First-principles data

compound & space group & system & functional & remark & volume [Å³/atom] & measured \\
\hline
BaAu2AgZn2 & P-3m1 & - & PBEsol+D3 & - & 21 & - \\
BaTiTa2O8 & C2/m & - & GGA-PBEsol & - & 17 & - \\
HfRuI6 & P-31m & -1.5% biaxial strain in the (0001) plane & r2SCAN+D3(BJ) & - & 35 & - \\
B2 PdCu & Pm-3m & at 8 GPa & PET-OMAD-S (machine-learned potential) & - & 12 & PdCu (Pm-3m) at ambient pressure: volume 13.34 Å³/atom (diffraction) \\
Mg3Cd2ZnS6 & P-4m2 & - & GGA-PBEsol & - & 23 & - \\
Ba4Mn4Sn3Ge & I4mm & - & r²SCAN & not the ground state & 31 & - \\
Cu2CdGeSe2Te2 & Fmm2 & - & GGA-PBEsol & - & 25 & - \\
Ti3CoRh2 & P4/mmm & - & HISS & - & 14 & - \\
Ga3AlN3As & Pm & +1.2% biaxial strain in the (001) plane & r²SCAN & - & 14 & - \\
Ga5P3Sb2 & R3m & - & HSE06 & - & 24 & - \\
SnGeSi4 & P3m1 & +1.6% uniaxial strain along [0001] & HSE06 & - & 23 & - \\
Ca4PBr5 & C2/m & - & r²SCAN & - & 31 & - \\